| compound | space group | system | functional | result | observed |
|---|---|---|---|---|---|
| Li2 Nb2 O7 Sr1 | #139 | +1% biaxial strain in the (001) plane | DFT-PBE | lattice constant a 4.019 Å; lattice constant c 18.11 Å; density 4.533 g/cm³; mean distance to the nearest neighbour 2.051 Å; shortest distance from Nb to its first shell of neighbours 1.875 Å; longest distance from Nb to its first shell of neighbours 2.092 Å | unstrained Li2 Nb2 O7 Sr1 (I4/mmm): a = 3.958, c = 18.011 Å (diffraction) |
| Cs1 In1 Te3 | #14 | - | DFT-PBEsol | lattice constant a 7.908 Å; lattice constant b 13.19 Å; lattice constant c 7.839 Å; density 5.158 g/cm³; mean distance to the nearest neighbour 2.996 Å; β of the conventional cell 96.69 ° | - |